DFT results

Compound	Symmetry	System	Theory	Remark	Volume per atom [A^3/atom]	observed
RbAgSe	P4/nmm	-	r²SCAN	-	28	-
BeZn2CdSeTe3	Pm	external pressure of 8 GPa	MACE-MPA-0 (machine-learned potential)	-	25	-
Ba2YSbO6	R-3	-	GAM	-	15	-
SrMg2Sn2	I4/mmm	+2.4% uniaxial strain parallel to [110]	rev-vdW-DF2	-	28	-
BiGa3S2Te4	R3m	-	DFT-LDA	-	25	-
Ca3Se2Te	P-3m1	external pressure of 3 GPa	HSE	-	27	-
Li2CuP	F-43m	-	BLYP	-	13	Li2CuP (P-3m1): volume = 13.68 Å³/atom (diffraction)
ordered PbS0.2Se0.6Te0.2	I4mm	-1.5% uniaxial strain parallel to [001]	GFN1-xTB (tight binding)	-	27	-
CdCN2	R-3m	-0.75% uniaxial strain along [1-100]	r²SCAN	-	13	unstrained CdCN2 (R-3m): volume = 13.10 Å³/atom (diffraction)
Ru3Pd3Ge2Si	Amm2	-	MACE-MPA-0 (machine-learned potential)	doubtful: it relaxed to a cell whose proportions differ from the given one's by over 8%	14	-
Sc2NbZn	P4/mmm	-	GGA-PBEsol	-	19	-
ordered Ga0.25Al0.75P0.75As0.25	P3m1	-	GGA-PBEsol	-	21	-
Ta2Ti4CN2	C2	-	SevenNet-0 (machine-learned potential)	-	13	-
InGa2AsP2	I-4m2	-	PET-MAD-S 1.6 (machine-learned potential)	-	23	-
ordered Al2As0.5Sb0.5Bi	P2/m	external pressure of 0.5 GPa	GGA-PBEsol	-	23	-
cassiterite (tin dioxide)	-	-	GGA-PBEsol	-	12	volume = 11.97 Å³/atom (diffraction)